{"formula": "rhombohedral SrGeCl₆", "sg": "No. 166", "xc": "DFT-r2SCAN", "remark": "doubtful", "lattice constant a [Å]": 10.30}
{"formula": "monoclinic Sr₂RuCuZn₆", "sg": "No. 12", "xc": "DFT-r2SCAN", "lattice constant a [Å]": 11.12, "lattice constant b [Å]": 6.443, "lattice constant c [Å]": 6.816, "density [g/cm³]": 5.923, "mean distance to the nearest neighbour [Å]": 2.558, "β of the conventional cell [°]": 122.8}
{"formula": "rhombohedral Sc₄PdPt₂Ga", "sg": "No. 166", "case": "uniaxial strain ε = +0.75% along [0001]", "xc": "DFT-r2SCAN", "lattice constant a [Å]": 4.658, "lattice constant c [Å]": 23.06, "density [g/cm³]": 8.580, "mean distance to the nearest neighbour [Å]": 2.832, "shortest distance from Sc to its first shell of neighbours [Å]": 2.817, "longest distance from Sc to its first shell of neighbours [Å]": 3.297}
{"formula": "monoclinic Ru₄PtNi", "sg": "No. 6", "case": "Amm2 ordering", "xc": "DFT-r2SCAN", "lattice constant a [Å]": 2.702, "lattice constant b [Å]": 4.269, "lattice constant c [Å]": 7.078, "density [g/cm³]": 13.63, "mean distance to the nearest neighbour [Å]": 2.598}
{"formula": "tetragonal Zr₃Au₂In", "sg": "No. 123", "case": "uniaxial strain ε = +2% along [001]", "xc": "DFT-r2SCAN", "lattice constant a [Å]": 3.112, "lattice constant c [Å]": 12.62, "density [g/cm³]": 10.63, "mean distance to the nearest neighbour [Å]": 3.006, "shortest distance from Au to its first shell of neighbours [Å]": 2.981, "longest distance from Au to its first shell of neighbours [Å]": 3.112}
{"formula": "cubic Nb₁₅In", "sg": "No. 221", "xc": "DFT-r2SCAN", "lattice constant a [Å]": 6.628, "density [g/cm³]": 8.604, "mean distance to the nearest neighbour [Å]": 2.833}
{"formula": "wolframite-type nickel molybdate", "sg": "No. 13", "case": "biaxially strained by -1% in the (001) plane", "xc": "DFT-HSE06", "lattice constant a [Å]": 4.560, "lattice constant b [Å]": 5.630, "lattice constant c [Å]": 4.893, "density [g/cm³]": 5.781, "mean distance to the nearest neighbour [Å]": 1.848, "shortest distance from Mo to its first shell of neighbours [Å]": 1.770}
{"formula": "tetragonal triniobium aluminide (Nb₃Al)", "sg": "No. 123", "xc": "DFT-r2SCAN", "lattice constant a [Å]": 3.395, "lattice constant c [Å]": 6.048, "density [g/cm³]": 7.282, "mean distance to the nearest neighbour [Å]": 2.833, "experiment": "Nb3Al (Pm-3n): density = 7.272 g/cm³ (X-ray)"}
{"formula": "rhombohedral calcium hafnate (CaHfO₃)", "sg": "No. 148", "xc": "DFT-PBEsol", "lattice constant a [Å]": 5.513, "lattice constant c [Å]": 15.13, "density [g/cm³]": 6.667, "mean distance to the nearest neighbour [Å]": 2.087}
{"formula": "orthorhombic FePdB₂", "sg": "No. 74", "case": "spin-unpolarized", "xc": "DFT-PBEsol", "lattice constant a [Å]": 2.968, "lattice constant b [Å]": 3.185, "lattice constant c [Å]": 15.03, "density [g/cm³]": 8.600, "mean distance to the nearest neighbour [Å]": 1.980}
{"formula": "NiAgCuAl", "sg": "Pmmm", "case": "+1% biaxial strain in the (001) plane", "xc": "DFT-r2SCAN", "lattice constant a [Å]": 3.552, "lattice constant b [Å]": 3.821, "lattice constant c [Å]": 3.908, "density [g/cm³]": 8.049, "mean distance to the nearest neighbour [Å]": 2.608, "shortest distance from Ni to its first shell of neighbours [Å]": 2.608}
{"formula": "monoclinic K₂AlInSb₂", "sg": "No. 8", "xc": "DFT-HSE06", "lattice constant a [Å]": 11.39, "lattice constant b [Å]": 4.535, "lattice constant c [Å]": 8.198, "density [g/cm³]": 3.689, "mean distance to the nearest neighbour [Å]": 2.980, "β of the conventional cell [°]": 99.71}
{"formula": "Co2PdFe9", "sg": "P4/mmm", "xc": "DFT-PBEsol", "lattice constant a [Å]": 4.005, "lattice constant c [Å]": 8.569, "density [g/cm³]": 8.783, "mean distance to the nearest neighbour [Å]": 2.441}
{"formula": "Ti2TaV3C4", "sg": "P-3m1", "case": "at 4 GPa", "xc": "DFT-r2SCAN", "lattice constant a [Å]": 3.024, "lattice constant c [Å]": 14.39, "density [g/cm³]": 6.955, "mean distance to the nearest neighbour [Å]": 2.055, "shortest distance from Ta to its first shell of neighbours [Å]": 2.217, "longest distance from Ta to its first shell of neighbours [Å]": 2.217}
{"formula": "NiBi2O6", "sg": "P42/mnm", "case": "spins ferromagnetic", "xc": "DFT-r2SCAN", "lattice constant a [Å]": 4.821, "lattice constant c [Å]": 9.756, "density [g/cm³]": 8.387, "mean distance to the nearest neighbour [Å]": 2.050}
{"formula": "hexagonal Sc₅Ge₃", "sg": "No. 193", "case": "biaxially strained by -3% in the (0001) plane", "xc": "DFT-r2SCAN", "lattice constant a [Å]": 7.698, "lattice constant c [Å]": 5.995, "density [g/cm³]": 4.779, "mean distance to the nearest neighbour [Å]": 2.696, "shortest distance from Ge to its first shell of neighbours [Å]": 2.662, "longest distance from Ge to its first shell of neighbours [Å]": 3.395, "experiment": "unstrained Sc5Ge3 (hexagonal, P63/mcm): a = 7.94, c = 5.88 Å"}
{"formula": "tetragonal ordered Hg₀.₆Zn₀.₄S", "sg": "No. 119", "case": "uniaxial strain ε = +1% along [001]", "xc": "DFT-HSE06", "lattice constant a [Å]": 4.006, "lattice constant c [Å]": 29.26, "density [g/cm³]": 6.317, "mean distance to the nearest neighbour [Å]": 2.447, "shortest distance from S to its first shell of neighbours [Å]": 2.375, "longest distance from S to its first shell of neighbours [Å]": 2.556}
{"formula": "orthorhombic SrTaNO₂", "sg": "No. 26", "xc": "DFT-HSE06", "lattice constant a [Å]": 3.971, "lattice constant b [Å]": 5.766, "lattice constant c [Å]": 5.765, "density [g/cm³]": 7.913, "mean distance to the nearest neighbour [Å]": 2.084, "shortest distance from Ta to its first shell of neighbours [Å]": 1.888}
{"formula": "SrTiH4", "sg": "R-3m", "xc": "DFT-PBEsol", "lattice constant a [Å]": 3.473, "lattice constant c [Å]": 17.86, "density [g/cm³]": 3.725, "mean distance to the nearest neighbour [Å]": 1.990}
{"formula": "HfPd2Se6", "sg": "C2/m", "case": "+1% biaxial strain in the (010) plane", "xc": "r2SCAN+rVV10", "lattice constant a [Å]": 12.35, "lattice constant b [Å]": 3.697, "lattice constant c [Å]": 10.44, "density [g/cm³]": 6.769, "mean distance to the nearest neighbour [Å]": 2.533, "shortest distance from Pd to its first shell of neighbours [Å]": 2.483}
{"formula": "orthorhombic TiMoNiGa₅", "sg": "No. 25", "xc": "DFT-r2SCAN", "lattice constant a [Å]": 3.635, "lattice constant b [Å]": 3.726, "lattice constant c [Å]": 8.605, "density [g/cm³]": 7.852, "mean distance to the nearest neighbour [Å]": 2.596}
{"formula": "hexagonal manganese telluride (MnTe)", "sg": "No. 194", "xc": "DFT-PBEsol", "remark": "not the ground state", "lattice constant a [Å]": 4.118, "lattice constant c [Å]": 5.675, "density [g/cm³]": 7.274, "mean distance to the nearest neighbour [Å]": 2.769, "experiment": "a = 4.116, c = 6.661 Å (polycrystal, 4 K, neutron powder diffraction); MnTe (hexagonal, P63/mmc): density = 6 g/cm³ (298 K)"}
{"formula": "trigonal Ge₃Si₂C", "sg": "No. 156", "xc": "DFT-r2SCAN", "lattice constant a [Å]": 3.688, "lattice constant c [Å]": 9.178, "density [g/cm³]": 4.395, "mean distance to the nearest neighbour [Å]": 2.196, "shortest distance from C to its first shell of neighbours [Å]": 2.004, "longest distance from C to its first shell of neighbours [Å]": 2.194}
{"formula": "Mn2RuGa", "sg": "P4/mmm", "case": "at 8 GPa", "xc": "DFT-r2SCAN", "lattice constant a [Å]": 3.635, "lattice constant c [Å]": 3.967, "density [g/cm³]": 8.892, "mean distance to the nearest neighbour [Å]": 2.570, "shortest distance from Ga to its first shell of neighbours [Å]": 2.570, "longest distance from Ga to its first shell of neighbours [Å]": 2.690}
{"formula": "tetragonal phosphorus pentaiodide (PI₅)", "sg": "No. 129", "xc": "r2SCAN+D3(BJ)", "lattice constant a [Å]": 8.328, "lattice constant c [Å]": 6.915, "density [g/cm³]": 4.608, "mean distance to the nearest neighbour [Å]": 2.597}
{"formula": "tetragonal MgPd₅Sn", "sg": "No. 123", "xc": "DFT-r2SCAN", "lattice constant a [Å]": 3.996, "lattice constant c [Å]": 7.406, "density [g/cm³]": 9.481, "mean distance to the nearest neighbour [Å]": 2.697}
{"formula": "tetragonal ordered PbS₀.₅Te₀.₅", "sg": "No. 123", "xc": "DFT-r2SCAN", "lattice constant a [Å]": 4.449, "lattice constant c [Å]": 6.290, "density [g/cm³]": 7.656, "mean distance to the nearest neighbour [Å]": 3.145, "shortest distance from Pb to another atom [Å]": 3.145}
{"formula": "monoclinic MnOsSi₂", "sg": "No. 4", "xc": "DFT-PBEsol", "lattice constant a [Å]": 4.601, "lattice constant b [Å]": 4.635, "lattice constant c [Å]": 4.602, "density [g/cm³]": 10.20, "mean distance to the nearest neighbour [Å]": 2.322, "β of the conventional cell [°]": 90.18}
{"formula": "orthorhombic inverse perovskite Ca₃SiO", "sg": "No. 62", "case": "biaxially strained by -0.5% in the (010) plane", "xc": "DFT-HSE06", "lattice constant a [Å]": 6.622, "lattice constant b [Å]": 9.441, "lattice constant c [Å]": 6.641, "density [g/cm³]": 2.629, "mean distance to the nearest neighbour [Å]": 2.506, "shortest distance from O to its first shell of neighbours [Å]": 2.353, "experiment": "Ca3SiO (Pnma): a = 6.666, b = 9.426, c = 6.676 Å (diffraction, on the paper's own axes)"}
{"formula": "IrF4", "sg": "Fdd2", "case": "at 7.5 GPa", "xc": "DFT-r2SCAN", "lattice constant a [Å]": 9.003, "lattice constant b [Å]": 9.619, "lattice constant c [Å]": 5.222, "density [g/cm³]": 7.879, "mean distance to the nearest neighbour [Å]": 1.917, "shortest distance from Ir to its first shell of neighbours [Å]": 1.874, "experiment": "IrF4 (Fdd2): a = 9.64 Å (296 K, X-ray powder diffraction, on the paper's own axes)"}
{"formula": "rhombohedral Mn₂Pd₄InSb", "sg": "No. 166", "xc": "DFT-r2SCAN", "lattice constant a [Å]": 4.530, "lattice constant c [Å]": 22.16, "density [g/cm³]": 9.765, "mean distance to the nearest neighbour [Å]": 2.751}
{"formula": "ScI3", "sg": "P63/m", "case": "started as P63/m", "xc": "HSE06+D3", "lattice constant a [Å]": 10.48, "lattice constant c [Å]": 3.794, "density [g/cm³]": 3.919, "mean distance to the nearest neighbour [Å]": 2.904, "shortest distance from Sc to another atom [Å]": 2.904, "experiment": "ScI3 (R-3): density = 4.7 g/cm³"}